## Sc3Ir2Zn in P4/mmm
PET-OMat-S (machine-learned potential) results
single-crystal elastic constant C44: 78.25 GPa
Poisson's ratio (Voigt–Reuss–Hill average): 0.310
longitudinal wave speed c_L in a polycrystal: 4.554 km/s
S-wave velocity of the polycrystalline material: 2.391 km/s
elastic Debye temperature θ_D: 307.3 K

## Li2TeCl6 in P-31m, uniaxial strain ε = +1.5% along [1-100]
HSE06+D3 results
average transverse strain: -0.350 %

## Sb2AgTe4 in P3m1
PET-OMat-S (machine-learned potential) results
remark: doubtful: it includes the strain energy of another functional's geometry
formation enthalpy: 0.06 eV/atom

## GePb4C4Sn in I-4
PBEsol results
Voigt–Reuss–Hill shear modulus: 50.92 GPa
polycrystalline Young's modulus (Hill): 127.2 GPa
single-crystal elastic constant C11: 140.9 GPa
single-crystal elastic constant C12: 50.15 GPa
single-crystal elastic constant C13: 61.23 GPa
single-crystal elastic constant C33: 131.4 GPa

## YTaN2O in P4mm, under 10 GPa
PBEsol results
elastic Debye temperature θ_D: 417.6 K

## C24H56BiI9N4 in P-1, -1.5% uniaxial strain along [010]
HISS results
effective mass of electrons: 4.87 m₀

## AgCu2PS4 in I-42m
r2SCAN results
formation enthalpy: -0.35 eV/atom

## FeSeSN3Cl2 in P-1
HSE06 results
calculated VBM–CBM gap: 1.65 eV

## AgHF2 in P6_3/mmc
r2SCAN results
K_0: 45 GPa

## ordered RuGe0.5Si0.5 in P2_1
LDA+SOC results
remark: doubtful: the gap is so narrow that the bands may be crossed or inverted
calculated minimum direct band gap: 0.183 eV
experiment: RuGe0.5Si0.5 (alloy, P213): band gap = 0.2 eV (electrical transport)

## Sn4O4TeS3 in I4mm
r2SCAN+D3(BJ) results
optical reflectance for 589 nm light: 37.29 %
RI at 589 nm: 2.758
k (589 nm): 1.862
RI at 193 nm: 2.414
k (193 nm): 1.629

## UPd2Ga2 in I4/mmm
PBEsol results
net magnetization: 0.00 μ_B/atom

## GaSb5 in C2/c, under 6 GPa
rev-vdW-DF2 results
density of electronic states g(E) within roughly 0.4 eV on either side of the Fermi level: 0.484 states/eV per atom

## SnClF3 in Cmcm, under 3 GPa
LDA results
directional harmonic mean hole mass ⟨1/m_h*⟩⁻¹: 2.704 m₀

## BeCd6Se7 in R3
optPBE-vdW results
calculated minimum direct band gap: 0.717 eV

## Ba2SBr2 in R-3m
BEEF-vdW results
K_0: 15 GPa